DFT results

Within PBEsol+DMFT, Ni7Rh (Fm-3m, No. 225) (ε_biax = -1.6% in the (001) plane) is found to have a largest lasting moment of a d shell in the paramagnet of 0.404 μB, a largest instantaneous moment of a d shell of 1.226 μB and a mass enhancement of the quasiparticles of 2.070.
Within rev-vdW-DF2, ZrS5 (Cmcm, No. 63) is found to have an energy of formation of -0.85 eV per atom.
LiAgC2 (P-6m2) (-3% biaxial strain in the (0001) plane) was studied in HSE06+BSE, where its binding energy of the lowest direct exciton equals 0.393 eV, its energy of the lowest bright exciton equals 2.781 eV and its refractive index at 589 nm with excitons equals 2.565.
NbHf2Se3Te3 (P3m1, No. 156) (ε_biax = -1% in the (0001) plane) was studied in rev-vdW-DF2, where its volume equals 25.6 Å³ per atom.
Cu2InGaTe4 (Pmm2) was studied in PET-OMat-S (machine-learned potential), where its energy relative to the I-42m order equals 1.861 meV/atom.
Within TM, MgLa2TiO6 (R-3) is found to have a volume of 12.1 Å³ per atom. Measurements on MgLa2TiO6 (P21/c) find a volume of 12.10 Å³/atom (diffraction).
Within PET-OMat-S (machine-learned potential), NiRb2Br5 (I4mm, No. 107) is found to have an energy of formation of -1.18 eV per atom.
Within PET-OMat-S (machine-learned potential), Zr10MoW (P-1) is found to have a volume of 21.9 Å³ per atom.
Within DFT-LDA, NbSn3S2Se6 (P2/m) (-1.5% uniaxial strain along [001]) is found to have a density of states within about 0.4 eV of the Fermi level of 0.284 states/eV per atom.
Within revTPSS, AlCuS2 (R-3m) is found to have a hole mass (harmonic mean over directions) of 0.748 m_e. When AlCuS2 (I-42d) is measured, the hole mass is 1.1 m_e (single crystal, heavy holes, topmost valence band V1, from exciton translation mass 1.0-1.3, exciton reflectivity analysis).
Within MACE-MPA-0 (machine-learned potential), Lu2Sr2O5 (P4/mmm, No. 123) (remark: doubtful: the cell is unstable against strain in DFT) is found to have an elastic constant C11 of 137.8 GPa, an elastic constant C12 of 169.1 GPa, an elastic constant C13 of 56.51 GPa, an elastic constant C33 of 126.5 GPa and an elastic constant C44 of 28.64 GPa.
Within HSE06 hybrid DFT, CaLi2PH (Cmcm, No. 63) is found to have a calculated band gap of 1.92 eV.
PtSrO3 (Imma, No. 74) was studied in LAK, where its calculated smallest direct gap equals 0.485 eV.
AgCoW2 (Pmm2, No. 25) was studied in EAM (force field), where its volume equals 16.0 Å³ per atom.
Within MACE-MPA-0 (machine-learned potential), LiNbO3-type MnTiO3 is found to have a volume of 11.5 Å³ per atom. As measured, MnTiO3 (R-3) has a volume of 10.89 Å³/atom (diffraction).
Pt3Rh3IrFe2 (Cm, No. 8) was studied in mBEEF (remark: not the ground state), where its density of states within about 0.2 eV of the Fermi level equals 1.036 states/eV per atom, its spin polarisation near the Fermi level equals 0.41 % and its largest spin moment on one atom equals 3.315 μB.